First-principles data

At the WC level, a film, in (110) orientation, of CaLaS2 (about 12 Å thick ({100} on the underlying cubic axes)) shows a calculated band gap of 0.00 eV.
According to r2SCAN-L, AuBe5-type UNi5 has a calculated band gap of 0.00 eV.
At the HSE12s level, Na2SiN2 [C2/m, monoclinic] shows a calculated band gap of 1.27 eV.
According to HISS, the (11-20) surface of CaPdSeO6 [P312] (7.5 Å film) has a calculated band gap of 2.69 eV.
At the HSEsol level, a (010) film of Rh3CuZn2 (about 13 Å thick ({110} on the underlying cubic axes)) shows a calculated band gap of 0.00 eV.
At the HSE06 level, the (100) surface of stannous sulfide (SnS) [I4/m, tetragonal] (5.5 Å film) shows a calculated band gap of 1.78 eV. In the lab, bulk SnS (Pnma) shows a band gap of 1.06 eV (single crystal, 300 K, indirect, XPS and IPES).
According to MS1, Na2MgSnSe4 [I-4, tetragonal] has a calculated band gap of 2.26 eV.
According to HSE06, a film, in (001) orientation, of BiF2Cl (about 14 Å thick (on the ordered crystal's own axes)) has a calculated band gap of 4.51 eV.
At the HSE12 level, Mg3MnO4 [I4/mmm] (remark: not the ground state) shows a calculated band gap of 2.72 eV.
At the vdW-DF2 level, the (11-20) surface of MgPb2SSe2 [P3m1] (10.2 Å film) shows a calculated band gap of 1.41 eV.
According to HISS, NbAl2W12 [I4/m] has a calculated band gap of 0.00 eV.
At the HISS+SOC level, RbMgAgTe2 [I-4m2, tetragonal] shows a calculated band gap of 2.40 eV.
According to HSE06, CsMg4As3 [P4/mmm] has a calculated band gap of 1.84 eV.
According to r2SCAN+D3(BJ)-ATM+SOC, the (001) PdHg surface [P213, cubic] (13.0 Å film) has a calculated band gap of 0.00 eV.
According to r2SCAN+D3(BJ), a two-dimensional structure of Nb2MoSe6 [C2/m, monoclinic] (2 layers) has a calculated band gap of 0.00 eV.
According to GW (G0W0@PBEsol), vacancy-ordered double perovskite rubidium hexabromostannate(IV) has a calculated band gap of 3.18 eV.
At the HSE12s level, the (001) YNi4Sn6 surface [I-42m, tetragonal] (4.6 Å film) shows a calculated band gap of 0.00 eV.
According to HSE03, hexagonal Ni3Sn has a calculated band gap of 0.00 eV. In the lab, it shows a band gap of 0 eV (a metal, no gap).
At the PBEsol level, the (100) W5Mo surface [C2/m, monoclinic] (18.9 Å film) shows a calculated band gap of 0.00 eV.
At the r²SCAN level, TiPtAu [I4mm, tetragonal] shows a calculated band gap of 0.00 eV.
According to HSE06, the (110) Ni2AgCu5 surface [Pmm2, orthorhombic] (8.3 Å film) has a calculated band gap of 0.00 eV.
According to HISS, a two-dimensional structure of magnesium diiodide (MgI2) [R-3m, rhombohedral] (3 layers) has a calculated band gap of 4.97 eV.
At the DD-RSH-CAM level, YLuGe2O7 [C2, monoclinic] shows a calculated band gap of 7.54 eV.
At the PBEsol level, Mo2C [I4/mcm] shows a calculated band gap of 0.00 eV. In experiments on MoC0.5 (alloy, β, hexagonal, P63/mmc), the band gap is 0 eV (a metal, no gap).